First-principles data

According to GGA-PBE, MnZn₃ (P4/mmm) has an atomic volume of 13.8 Å³ per atom. In experiments on MnZn3 (Pm-3m), the volume is 14.38 Å³/atom (diffraction).
At the LDA level, ordered Ca₀.₅Sr₀.₅HfO₃ (Amm2) shows an atomic volume of 13.4 Å³ per atom.
According to PET-OMAD-S (machine-learned potential), Cd₃HgZn₂S₆ (Cm) has an atomic volume of 22.9 Å³ per atom.
According to PET-OMat-S+D3(BJ) (machine-learned potential), BiSbSTe2 (Cm) (+0.8% biaxial strain in the (100) plane) has an atomic volume of 29.9 Å³ per atom.
At the r²SCAN level, V2InC (P63/mmc) (-3% biaxial strain in the (0001) plane) shows an atomic volume of 12.7 Å³ per atom.
At the PET-MAD-S 1.6 (machine-learned potential) level, Zr₂N₂O (I4/mmm) (at 1.5 GPa) shows an atomic volume of 17.6 Å³ per atom.
According to r2SCAN+D3(BJ), LaBiAl₂O₆ (P4₂/mcm) ((001) in-plane biaxial strain of -2%) has an atomic volume of 10.4 Å³ per atom.
According to GGA-PBEsol, ordered Hf₀.₇₅Ti₀.₂₅N (Pm-3m) ((111) in-plane biaxial strain of +2%) has an atomic volume of 11.2 Å³ per atom.
According to PBE+D3(BJ), wurtzite gallium arsenide ((0001) in-plane biaxial strain of +1.2%) has an atomic volume of 23.6 Å³ per atom. Experimentally, unstrained GaAs (F-43m) has a volume of 22.59 Å³/atom (diffraction).
According to PET-OMAD-S (machine-learned potential), YSc₃Al₂N₆ (P-3m1) has an atomic volume of 10.7 Å³ per atom.
According to PBEsol+U, Ba₃CdP₂O (P4/mmm) has an atomic volume of 31.3 Å³ per atom.
According to r2SCAN+rVV10, NbWSTe₃ (P3m1) has an atomic volume of 24.4 Å³ per atom.
At the GGA-PBE level, B2NP (P3m1) shows an atomic volume of 8.9 Å³ per atom.
According to PET-MAD-S 1.6 (machine-learned potential), CuInSSe (R3m) (uniaxial strain ∥ [11-20]: +0.5%) has an atomic volume of 22.7 Å³ per atom.
At the GGA-PBE level, Ba₂ZrSnO₆ (Fm-3m) ((001) in-plane biaxial strain of +1%) shows an atomic volume of 15.1 Å³ per atom.
According to GGA-PBE, SrPbTi₂O₆ (I-42m) (uniaxial strain ∥ [001]: +3%) has an atomic volume of 12.5 Å³ per atom.